Calculated properties

CaCd2Ge2 in I4/mmm | r2SCAN+rVV10 | average volume per atom: 22.5 Å³ per atom
Cd1 Sb1 Tl1 in P4/nmm, tetragonal | DFT-r2SCAN | average volume per atom: 30.4 Å³ per atom; vs lab value: Cd1 Sb1 Tl1 (Pnma): volume = 28.34 Å³/atom (diffraction)
Cs4 Se1 Te3 Zr1 in P21/m, monoclinic | r2SCAN+rVV10 | average volume per atom: 44.7 Å³ per atom
Ga5As2PS3 in Pmm2 | DFT-r2SCAN | average volume per atom: 22.3 Å³ per atom
H3 Li2 Pd3 in I4/mmm, tetragonal | DFT-r2SCAN | average volume per atom: 9.8 Å³ per atom
titanium diboride in R-3m, rhombohedral | DFT-r2SCAN | average volume per atom: 9.3 Å³ per atom; vs lab value: TiB2 (P6/mmm): volume = 8.59 Å³/atom (diffraction)
O4 Sb1 Ta1 in Cc, monoclinic | DFT-PBEsol | average volume per atom: 13.5 Å³ per atom; vs lab value: O4 Sb1 Ta1 (Pnna): volume = 13.37 Å³/atom (diffraction)
KLiSO4 in P31c | DFT-r2SCAN | average volume per atom: 14.1 Å³ per atom; vs lab value: KLiSO4 (P63): volume = 14.12 Å³/atom (diffraction)
Li1 Ni2 O4 V1 in Cmmm, orthorhombic | r2SCAN+U | average volume per atom: 9.1 Å³ per atom
Rb2PdH2 in Fdd2 | DFT-r2SCAN | average volume per atom: 27.4 Å³ per atom
In3 La1 Ni1 Sn1 in Cmcm, orthorhombic | DFT-r2SCAN | average volume per atom: 23.2 Å³ per atom
K2 O4 Pd3 in R-3m, rhombohedral | DFT-r2SCAN | average volume per atom: 17.9 Å³ per atom